silver gallium selenide (space group P-4m2, no. 115) by HSE06 -> calculated lowest direct bandgap 0.942 eV [lab value: AgGaSe2 (I-42d): band gap = 1.83 eV]
C2H6Cl5TaTe (space group Cmc21), at 2 GPa by RS-DDH -> calculated lowest direct bandgap 3.375 eV
W2Mo2Se3Te5 (space group Cm, no. 8), at 4 GPa by mTASK -> calculated lowest direct bandgap 1.205 eV
tellurium (space group R-3, no. 148) by HSE06 -> calculated lowest direct bandgap 1.528 eV [lab value: Te (P3121): band gap = 0.34 eV (crystalline Te)]
C7H6ClN3O4S2 (space group P1) by HSE06+D3 -> calculated lowest direct bandgap 4.626 eV
RbBrI6 (space group R-3m, no. 166) by DD-RSH-CAM -> calculated lowest direct bandgap 2.433 eV
Hf3Si3N8 (space group R3, no. 146) by HSE06 -> calculated lowest direct bandgap 3.659 eV
SnClF3 (space group Cmcm, no. 63), at 3 GPa by r2SCAN+D3(BJ) -> calculated lowest direct bandgap 2.877 eV
InSnGaF6 (space group P3, no. 143) by r2SCAN+rVV10 -> calculated lowest direct bandgap 3.203 eV
KHCl2 (space group P21/m, no. 11) by DD-PBE0 -> calculated lowest direct bandgap 8.925 eV
C4Cl3CoO4Si (space group R3, no. 146), at 1.5 GPa by HSE06+D3 -> calculated lowest direct bandgap 5.366 eV
CuAg3Hg2Si2S8 (space group P1, no. 1), at 1 GPa by HSE06 -> calculated lowest direct bandgap 1.726 eV
MgZn4Se2Te3 (space group R3m, no. 160) by HSE06 -> calculated lowest direct bandgap 1.605 eV
BeSe2 (space group Pnnm) by CAM-B3LYP -> calculated lowest direct bandgap 4.211 eV
Na4TeO5 (space group I4, no. 79), +0.5% biaxial strain in the (110) plane by TPSSh -> calculated lowest direct bandgap 3.214 eV
LaLuCu2O4 (space group P-3m1) by HSE06 -> calculated lowest direct bandgap 4.060 eV, Voigt–Reuss–Hill shear modulus 32.14 GPa, E_VRH 88.28 GPa, elastic modulus C11 170.6 GPa, elastic modulus C12 67.26 GPa, elastic modulus C13 85.54 GPa